Simulation summary

In4AlAs5 [I-4m2], -1.6% uniaxial strain along [100] / PBE+D3 / volume per atom 27.7 Å3/atom
ordered W0.5Mo0.5O3 [P21/m] / PBE (remark: doubtful: it includes the strain energy of another functional's geometry) / ΔHf -1.98 eV per atom
nickel oxide NiO, nanosheet, uniaxial strain of +1.2% in the sheet plane, transverse to the shortest primitive vector / rigid-ion Morse (force field) / energy difference ΔE with respect to the unstrained lattice 1.824 meV/atom / 2D uniaxial stress σ (positive in tension) 1.187 N/m
intermetallic TiCu [P3m1] / EAM (force field) / VRH shear modulus G 31.68 GPa / Young's modulus E in the Hill approximation 86.39 GPa / c11 140.1 GPa / c12 96.48 GPa / c13 72.38 GPa / c33 189.2 GPa; vs experiment: TiCu (amorphous): Young's modulus = 96.7 GPa (293 K)
intermetallic Mn2Fe3 [Fmmm], (001) in-plane biaxial strain of -1.2% / PBEsol / longest Fe bond length in the first coordination shell 2.426 Å / εzz (z normal to the (001) plane) 0.837 %
ordered Ga0.5Al0.5Sb [R3m] / PBEsol / theoretical bandgap 0.34 eV
tin zirconium rhenium selenide SnZrReSe6 [P3m1] / PBE / total magnetic moment per atom 0.11 μB per atom
hcp Cu / revPBE / volume per atom 12.4 Å3/atom; vs experiment: Cu (Fm-3m): volume = 11.58 Å³/atom (diffraction)
indium sodium oxide InNa3O2 [Pmmm] / LDA / volume per atom 16.1 Å3/atom
Mg2ScTa [Pmm2], +0.8% biaxial strain in the (001) plane / r2SCAN / mean density of states in a window of roughly ±0.2 eV centred on EF 0.888 states/eV per atom
alpha-AgSbS2 [C2/c], -1.5% [001] uniaxial strain / PBE0@PBE / theoretical smallest valence-to-conduction band gap at the same k-point 3.009 eV; vs experiment: unstrained AgSbS2 (miargyrite, C2/c): band gap = 1.7 eV
intermetallic IrPd2Au3 [C2/m], (100) in-plane biaxial strain of -2.4% / PBEsol / volume per atom 15.6 Å3/atom
rhombohedral Bi2Se3 [R-3m] / GFN1-xTB (tight binding) / volume per atom 25.7 Å3/atom; vs experiment: volume = 28.38 Å³/atom (diffraction)
GeSb2Se4 [I-4m2] / PBE / crystallographic density Dx 5.639 g cm⁻³ / average nearest-neighbor distance 2.835 Å / cell parameter a 5.732 Å / lattice constant c 11.33 Å / mean first-shell distance at the Se site 2.858 Å
LiBSiO4 [I-4], lattice fixed to that of LiBGeO4 / r2SCAN (remark: doubtful) / hole eff. mass (directional harmonic avg.) 2.498 m0
MgCd5S3Se3 [P3m1] / HSE06@PBE / theoretical bandgap 1.60 eV